According to PBEsol, RbLiCdS<sub>2</sub> (space group I-4m2) has a heat of formation of -1.07 eV/atom.

According to r2SCAN+rVV10, graphite (C) (space group P63/mmc) (+1.2% shear strain between [11-20] and [0001]) has a mean nearest-neighbor separation of 1.418 Å, a smallest first-neighbour distance of carbon of 1.418 Å and a longest C bond length in the first coordination shell of 1.418 Å.

At the r2SCAN level, InGa<sub>3</sub>Sb<sub>4</sub> (space group P-4m2) shows a volume per atom of 30.4 A^3/atom.

According to r2SCAN-L, inverse Heusler Fe<sub>2</sub>NiGa has a volume per atom of 11.7 A^3/atom. As measured, Fe2NiGa (Fm-3m) has a volume of 12.07 Å³/atom (diffraction).

According to PBEsol+U, SrFeF<sub>6</sub> (space group R-3) has a spin polarization near the Fermi level of 100 % and a maximum local spin moment of 3.764 Bohr magnetons.

At the r2SCAN level, Sm2CuAl (space group P4/mmm) shows a magnetization M of 2.92 Bohr magnetons per atom.

At the BLYP level, TaNi<sub>2</sub>Si<sub>2</sub> (space group I4/mmm) shows a volume per atom of 13.6 A^3/atom.

According to r2SCAN, delafossite PdCoO2 (space group R-3m) has an a of 2.825 Å, a unit cell dimension c of 17.75 Å, a density of 8.009 g cm⁻³, a mean nearest-neighbor separation of 1.919 Å, a smallest first-neighbour distance of oxygen of 1.892 Å and a longest O bond length in the first coordination shell of 2.000 Å. As measured, it has a = 2.831, c = 17.746 Å (delafossite 3R, hexagonal setting, powder X-ray diffraction).